Calculated properties

## L12 LiAl$_{3}$
PBE0 results
elastic tensor component C$_{33}$: 151 GPa
elastic tensor component C$_{44}$: 30.9 GPa
elastic tensor component C$_{66}$: 30.9 GPa

## NaCl-type YbTe
revPBE results
elastic tensor component C$_{33}$: 86.5 GPa
elastic tensor component C$_{44}$: 18.4 GPa
elastic tensor component C$_{66}$: 18.4 GPa

## calcite-type ZnCO$_{3}$
PBE0 results
elastic tensor component C$_{33}$: 158 GPa
elastic tensor component C$_{44}$: 41.9 GPa
elastic tensor component C$_{66}$: 70.5 GPa

## CeCoIn5 [P4/mmm]
PBE+D3 results
elastic tensor component C$_{33}$: 136 GPa
elastic tensor component C$_{44}$: 41.8 GPa
elastic tensor component C$_{66}$: 50.1 GPa

## 2H-MoSe$_{2}$
vdW-DF3-opt2 results
elastic tensor component C$_{33}$: 52.9 GPa
elastic tensor component C$_{44}$: 17.8 GPa
elastic tensor component C$_{66}$: 68.5 GPa
measured: C33 54.9 GPa (femtosecond pump-probe), C44 17.75 GPa (Raman spectroscopy), C66 71 GPa (single crystal, micro-Brillouin light scattering)

## CeCu2Si2 [I4/mmm]
PBE+D3 results
elastic tensor component C$_{33}$: 211 GPa
elastic tensor component C$_{44}$: 102 GPa
elastic tensor component C$_{66}$: 76.8 GPa

## MnAl$_{2}$O$_{4}$ spinel
HSE06 results
elastic tensor component C$_{33}$: 275 GPa
elastic tensor component C$_{44}$: 114 GPa
elastic tensor component C$_{66}$: 114 GPa
measured: C44 124.9 GPa (single crystal, Brillouin scattering)

## matlockite-type BaClF [P4/nmm]
r2SCAN+D4 results
elastic tensor component C$_{33}$: 67.3 GPa
elastic tensor component C$_{44}$: 21.6 GPa
elastic tensor component C$_{66}$: 25.4 GPa
measured: C33 65.6 GPa (sound velocities), C44 20.4 GPa (sound velocities), C66 23.8 GPa (sound velocities)